First-principles data

| Formula | Space group | Case | Theory | Net moment [μB per atom] | experiment |
|---|---|---|---|---|---|
| Sr3NbFe2S9 | P-3m1 | - | PBEsol | 0.43 | - |
| orthorhombic Ca4Mn3Zn | No. 25 | at 4.5 GPa | BEEF-vdW | 1.26 | - |
| cubic Ni7Mg | No. 225 | - | MS-B86bl | 0.49 | - |
| orthorhombic NiFe3O6 | No. 65 | - | PBEsol+SOC | 0.43 | - |
| hexagonal gadolinium fluoride (GdF3) | No. 194 | - | HSE06 | 1.75 | GdF3 (Pnma): saturation moment per atom = 1.75 μB (powder, 2 K, VSM magnetometry) |
| Cs4CrGeBr12 | R-3m | - | N12 | 0.12 | - |
| rutile manganese dioxide | - | (001) in-plane biaxial strain of +1.5% | PBEsol | 0.00 | - |
| RuAg3Co2 | P3m1 | on the lattice of RuNi3Co2 | r2SCAN | 0.60 | - |
| monoclinic Co4PtNi3 | No. 12 | (100) in-plane biaxial strain of -2.25% | LDA | 1.07 | - |
| tetragonal Tl2MnSnTe4 | No. 121 | (001) in-plane biaxial strain of +2% | BLYP | 0.00 | - |
| orthorhombic Fe7Pt | No. 47 | - | r2SCAN | 2.49 | - |
| MnFe14Al | Cmmm | +1.5% uniaxial strain along [001], other dimensions held | PBEsol | 1.92 | - |
| monoclinic CoCu7 | No. 10 | with the lattice vectors of AgCu7 | PBEsol | 0.17 | - |
| trigonal CrRhF6 | No. 163 | with the lattice vectors of CuRhF6 | GAM | 0.38 | - |
| orthorhombic Co3PtCu2 | No. 38 | - | OFR2 | 0.96 | - |
| CmPd3 | Pm-3m | - | HSE06 | 0.00 | - |